HISS gives orthorhombic lithium thioindate a theoretical Eg (direct) of 3.833 eV. In experiments on it, the band gap is 3.57 eV (orthorhombic wurtzite-type (beta-NaFeO2 type), single crystal, 300 K, optical absorption edge).